DFT results

- GaInZn₄O₇ in P6₃/mmc, -3.6% isotropic strain within the (112̄0) plane: r2SCAN meta-GGA lattice constant c 31.65 Å, density 6.256 g/cm³, mean distance to the nearest neighbour 1.935 Å, shortest distance from Ga to its first shell of neighbours 1.891 Å, longest distance from Ga to its first shell of neighbours 1.924 Å, strain normal to the (11-20) plane 4.266 % [experiment: unstrained GaInZn4O7 (P63/mmc): a = 3.285, c = 32.906 Å (single crystal, single-crystal XRD)]
- B2PAs in I-42d, +0.8% biaxial strain in the (100) plane: DFT (PBEsol) lattice constant c 9.359 Å, density 4.169 g/cm³, mean distance to the nearest neighbour 1.995 Å, shortest distance from As to its first shell of neighbours 2.074 Å, longest distance from As to its first shell of neighbours 2.075 Å, strain normal to the (100) plane -0.399 %
- CuLuO₂ in P6₃/mmc, -0.5% isotropic strain within the (101̄0) plane: r2SCAN meta-GGA lattice constant c 11.32 Å, density 7.807 g/cm³, mean distance to the nearest neighbour 1.912 Å, shortest distance from Lu to its first shell of neighbours 2.224 Å, longest distance from Lu to its first shell of neighbours 2.231 Å, strain normal to the (10-10) plane 0.424 %
- Mn₄Pd₃Pt in I4/mmm, ε_[100] = -3.6%, uniaxial: r2SCAN meta-GGA lattice constant c 14.50 Å, density 10.38 g/cm³, mean distance to the nearest neighbour 2.675 Å, shortest distance from Mn to its first shell of neighbours 2.674 Å, longest distance from Mn to its first shell of neighbours 2.846 Å, mean transverse strain 1.267 %
- ordered Ga₀.₂Al₀.₈P in I4̄, -0.5% isotropic strain within the (110) plane: r2SCAN meta-GGA lattice constant c 5.447 Å, density 2.710 g/cm³, mean distance to the nearest neighbour 2.363 Å, shortest distance from P to its first shell of neighbours 2.362 Å, longest distance from P to its first shell of neighbours 2.368 Å, strain normal to the (110) plane 0.381 %
- lead hafnium oxide (PbHfO₃) in R3̄: r2SCAN meta-GGA (remark: doubtful: two programs disagree under PBEsol) lattice constant c 19.96 Å
- NaH₂N in P4̄2₁m, -1% isotropic strain within the (001) plane: HSE06+D3 (remark: doubtful: two programs disagree under rVV10) lattice constant c 4.166 Å
- V2MoWO10 in P-4: r2SCAN+D3(BJ) (remark: not the ground state; doubtful: two programs disagree under rVV10) lattice constant c 4.230 Å
- molybdenum sesquioxide (Mo₂O₃) in R3̄c, ε_[112̄0] = +0.5%, uniaxial: r2SCAN meta-GGA lattice constant c 16.77 Å, density 7.604 g/cm³, mean distance to the nearest neighbour 2.049 Å, shortest distance from O to its first shell of neighbours 2.049 Å, longest distance from O to its first shell of neighbours 2.128 Å
- BaMn2Sb2 in I4/mmm, +2% uniaxial strain along [100]: DFT (PBEsol) (remark: not the ground state) lattice constant c 12.38 Å, density 6.563 g/cm³, mean distance to the nearest neighbour 2.834 Å, shortest distance from Sb to its first shell of neighbours 2.646 Å, longest distance from Sb to its first shell of neighbours 2.653 Å, mean transverse strain -0.731 % [experiment: unstrained BaMn2Sb2 (I4/mmm): a = 4.418, c = 14.4 Å (powder, Guinier X-ray diffraction)]
- CdLiPTe₄ in I4̄, ε_[110] = -2.4%, uniaxial: HSE06 hybrid DFT lattice constant c 10.71 Å, density 4.603 g/cm³, mean distance to the nearest neighbour 2.551 Å, shortest distance from Cd to its first shell of neighbours 2.834 Å, longest distance from Cd to its first shell of neighbours 2.838 Å, mean transverse strain 0.796 %
- CuAl2-type Ta2Ni in I4/mcm, -2% biaxial strain in the (100) plane: r2SCAN meta-GGA lattice constant c 4.745 Å, density 15.40 g/cm³, mean distance to the nearest neighbour 2.521 Å, shortest distance from Ta to its first shell of neighbours 2.596 Å, longest distance from Ta to its first shell of neighbours 3.346 Å, strain normal to the (100) plane 1.862 % [experiment: unstrained Ta2Ni (I4/mcm): a = 6.216, c = 4.872 Å (diffraction)]
- NbBSe in R-3m, +1.5% uniaxial strain along [1-100]: r2SCAN+D3(BJ) lattice constant c 29.57 Å, density 6.697 g/cm³, mean distance to the nearest neighbour 2.295 Å, shortest distance from Nb to its first shell of neighbours 2.430 Å, longest distance from Nb to its first shell of neighbours 2.592 Å, mean transverse strain -0.288 %
- PtHf₃S₃Se₅ in P3m1: r2SCAN+rVV10 (remark: doubtful) lattice constant c 23.63 Å
- SnHgCuNaSe₄ in I4̄, +1.2% isotropic strain within the (110) plane: r2SCAN meta-GGA lattice constant c 12.88 Å, density 5.391 g/cm³, mean distance to the nearest neighbour 2.537 Å, shortest distance from Hg to its first shell of neighbours 2.711 Å, longest distance from Hg to its first shell of neighbours 2.715 Å, strain normal to the (110) plane -1.008 %
- beryllium dihydride (BeH₂) in I4̄2d, ε_[100] = -2.4%, uniaxial: r2SCAN meta-GGA lattice constant c 6.087 Å, density 0.774 g/cm³, mean distance to the nearest neighbour 1.423 Å, shortest distance from H to its first shell of neighbours 1.422 Å, longest distance from H to its first shell of neighbours 1.426 Å, mean transverse strain 0.134 % [experiment: unstrained BeH2 (amorphous): density 0.65 g/cm³ (298 K)]
- bismuth oxide fluoride (BiOF) in P3m1: r2SCAN+D3(BJ) (remark: doubtful) lattice constant c 4.242 Å
- Cu₂TeBr₆ in R3̄, ε_[11̄00] = +2.4%, uniaxial: HSE06+D3 (remark: doubtful: the cell may not be fully relaxed) lattice constant c 19.68 Å, density 4.512 g/cm³, mean transverse strain -1.258 %
- Be2Mg2Se3Te in R3m, +2% uniaxial strain along [1-100]: r2SCAN meta-GGA lattice constant c 40.18 Å, density 3.828 g/cm³, mean distance to the nearest neighbour 2.373 Å, shortest distance from Te to its first shell of neighbours 2.676 Å, longest distance from Te to its first shell of neighbours 2.746 Å, mean transverse strain -0.515 %
- ordered Mg₀.₂Zn₀.₈O in I4/mmm, -0.75% isotropic strain within the (100) plane: r2SCAN meta-GGA lattice constant c 21.16 Å, density 6.329 g/cm³, mean distance to the nearest neighbour 2.109 Å, shortest distance from O to its first shell of neighbours 2.089 Å, longest distance from O to its first shell of neighbours 2.133 Å, strain normal to the (100) plane 0.607 %
- BeLiAs in P4/nmm, +1.5% isotropic strain within the (100) plane: DFT (PBEsol) lattice constant c 6.244 Å, density 3.454 g/cm³, mean distance to the nearest neighbour 2.440 Å, shortest distance from As to its first shell of neighbours 2.317 Å, longest distance from As to its first shell of neighbours 2.343 Å, strain normal to the (100) plane -0.248 % [experiment: unstrained BeLiAs (P4/nmm): a = 3.749, c = 6.219 Å (diffraction); unstrained BeLiAs (ZrSiS type, P4/nmm): density 3.41 g/cm³ (single crystal)]
- Zr2Ag3 in P4/nmm, -2% biaxial strain in the (100) plane: r2SCAN meta-GGA lattice constant c 15.32 Å, density 8.768 g/cm³, mean distance to the nearest neighbour 2.900 Å, shortest distance from Ag to its first shell of neighbours 2.862 Å, longest distance from Ag to its first shell of neighbours 3.631 Å, strain normal to the (100) plane 3.310 %
- AuAgN₄Te₂ in P1̄: r2SCAN+D3(BJ) (remark: doubtful) lattice constant c 8.379 Å
- Rb2Ca2SbBi in P4mm, -3% uniaxial strain along [100]: r2SCAN meta-GGA lattice constant c 8.692 Å, density 3.895 g/cm³, mean distance to the nearest neighbour 3.370 Å, shortest distance from Rb to its first shell of neighbours 3.774 Å, longest distance from Rb to its first shell of neighbours 4.918 Å, mean transverse strain 0.663 %